Experimentally, GaSb (F-43m) has a bulk modulus of 56.5 GPa. With r²SCAN, we obtain for zinc-blende GaSb [F-43m] a bulk modulus B of 54 GPa.
With PBEsol, we obtain for MnFePtNi [R3m] (remark: not the ground state) a magnetic moment of 1.73 μB/atom.
Calculations on Pb2NbTaS4 [P-6m2] (periodic 1/1 multilayer) with PBEsol yield a density of electronic states g(E) within roughly 0.4 eV on either side of the Fermi level of 0.328 states/eV per atom.
With LDA, we obtain for ordered AlAs0.5Sb0.5 [R3m] a volume of 25.6 A^3/atom.
With PBEsol, we obtain for Ta4Nb2C3N3 [P-62m] (1 + 1 superlattice) a crystal density of 12.50 g/cm³, an average distance from each atom to its closest neighbor of 2.225 Å, a lattice parameter a of 5.155 Å, a c of 5.704 Å, an average bond length from N to its 6 closest atoms of 2.242 Å and an average bond length from C to its 6 closest atoms of 2.224 Å.
Calculations on a sheet of GeSb2Se4 with rSCAN (remark: doubtful) yield a conduction band minimum below the vacuum level of 5.58 eV.
With r²SCAN, we obtain for Ag2InGaSe4 [I-4] (1 + 1 superlattice) a crystal density of 5.619 g/cm³, an average distance from each atom to its closest neighbor of 2.504 Å, a lattice parameter a of 6.079 Å, a c of 11.45 Å, an average bond length from In to its 4 closest atoms of 2.607 Å and an average bond length from Ga to its 4 closest atoms of 2.423 Å.
Calculations on half-Heusler LaPtBi [F-43m] with HSEsol yield a calculated E_gap of 0.00 eV.
With PBEsol, we obtain for MgGeAsP [P-4] (periodic 2/2 multilayer) an electron band mass of 0.52 m_0.
Measurements on ZrSrO3 (Pnma) find a volume of 13.79 Å³/atom (diffraction). Calculations on cubic ZrSrO3 [Pm-3m] with PBE yield a volume of 14.7 A^3/atom.
Calculations on InGaAl2N4 [Pm] (1 + 1 superlattice) with PBEsol yield an average bond length from Ga to its 4 closest atoms of 1.985 Å and an average bond length from In to its 4 closest atoms of 2.116 Å.
With SevenNet-0 (machine-learned potential), we obtain for ordered RhSi0.5Ge0.5 [Pmc2_1] (periodic 1/1 multilayer) a Debye temperature ΘD from the average sound velocity of 301.5 K.
With PBE+D3(BJ), we obtain for an ultrathin sheet of ordered GaSe0.5S0.5 (bilayer, parallel stacking, S over Se) (remark: doubtful) an ionization potential of 5.52 eV.
Calculations on a sheet of CdCl2 (two layers, turned 180°, Cl over Cl) with LDA yield an adhesion energy between the two layers of 0.052 J/m2.
Calculations on PbCdCs2F6 [R-3m] (periodic 2/2 multilayer) with PBEsol yield a formation energy of -2.48 eV atom⁻¹.
Calculations on PtFeNi6 [Fm-3m] (periodic 1/1 multilayer) with revPBE (remark: doubtful: it includes the strain energy of another functional's geometry) yield a formation energy of -0.07 eV atom⁻¹.